First-principles data

compound, symmetry, system, measured, functional, result
monoclinic Sc2GeTe4, C2/m, temperature: 300, -, HSE06 hybrid DFT, lattice thermal conductivity along c at 300 K by the Boltzmann equation in HSE06 1.06 W/(m K)
orthorhombic TlNbB2O6, Pna21, -, volume = 13.69 Å³/atom (diffraction), r2SCAN meta-GGA, volume 13.7 Å³/atom